beryl (Be3Al2Si6O18): theory against experiment

Volume. Calculations give 11.76 Å³/atom with r2SCAN, at 300 K with vibrations, 11.99 Å³/atom with DFT (PBE), 11.49 Å³/atom with DFT (LDA), 11.78 Å³/atom with DFT (PBEsol), 12.03 Å³/atom with rVV10, 11.91 Å³/atom with optB88-vdW, 11.68 Å³/atom with DFT (r2SCAN), 11.66 Å³/atom with hybrid DFT (HSE06), 11.99 Å³/atom with BEEF-vdW, 11.52 Å³/atom with HSEsol, 11.84 Å³/atom with AM05, 11.87 Å³/atom with revPBE+D3, 11.53 Å³/atom with HSE06+D3 and 11.66 Å³/atom with PBE0. Experiment gives 11.64 Å³/atom (diffraction) and 11.63 Å³/atom (diffraction).

C13. Calculations give 112 GPa with DFT (PBE), 119 GPa with DFT (PBEsol), 118 GPa with vdW-DF3-opt2, 117 GPa with optB86b-vdW, 125 GPa with LAK, 106 GPa with vdW-DF2, 124 GPa with DFT (r2SCAN), 117 GPa with AM05, 115 GPa with revPBE+D3, 126 GPa with r2SCAN+rVV10, 113 GPa with rVV10, 124 GPa with PBE0, 128 GPa with DFT (LDA) and 124 GPa with hybrid DFT (HSE06). Experiment gives 118.5 GPa (hexagonal, single crystal, 298 K) and 114.5 GPa (beryl, single crystal, 298 K).

Lattice constant a. Calculations give 9.204 Å with r2SCAN+rVV10, 9.305 Å with DFT (PBE), 9.214 Å with hybrid DFT (HSE06), 9.209 Å with MS2, 9.347 Å with BLYP, 9.194 Å with r2SCANh, 9.213 Å with PBE0, 9.276 Å with revPBE+D3, 9.168 Å with HSEsol, 9.202 Å with r2SCAN+D4, 9.228 Å with LAK, 9.215 Å with DFT (r2SCAN), 9.157 Å with DFT (LDA) and 9.239 Å with DFT (PBEsol). Experiment gives 9.215 Å (beryl, 298 K) and 9.21 Å (beryl).

Lattice thermal conductivity at 300 K. Calculations give 16.47 W/(m K) with Boltzmann equation in r2SCAN and 16 W/(m K) with DFT (r2SCAN). In the lab it is 8.4 W/(m K) (thermal conductivity, beryl, 273 K, natural mineral).

Longitudinal speed of sound. Calculations give 10.5 km/s with DFT (r2SCAN). In the lab it is 10.308 km/s (beryl, single crystal, 298 K, sample of density 2.698 g/cm3, Hill average from single-crystal elastic constants, ultrasonic pulse) and 10.168 km/s (beryl, single crystal, 298 K, sample of density 2.724 g/cm3, Hill average from single-crystal elastic constants, ultrasonic pulse).

Band gap. Calculations give 8.00 eV with PBE0, 9.42 eV with an optimally tuned hybrid, 5.02 eV with BEEF-vdW, 5.40 eV with DFT (PBEsol), 5.87 eV with MS2, 5.98 eV with r2SCAN+rVV10, 6.11 eV with SCAN, 5.20 eV with optB88-vdW, 7.24 eV with hybrid DFT (HSE06), 6.14 eV with DFT (r2SCAN), 5.33 eV with DFT (PBE), 5.38 eV with revPBE, 5.95 eV with LAK and 5.41 eV with DFT (LDA). Experiment gives 8.9 eV (single crystal, 300 K, estimate from VUV reflection and luminescence excitation spectra).